{"compound": "TiC", "space_group": "P6₃/mmc", "system": "8 GPa", "method": "GFN1-xTB (tight binding)", "cell volume per atom [Å³/atom]": 10.1, "measured": "TiC (Fm-3m) at ambient pressure: volume = 10.13 Å³/atom (diffraction)"}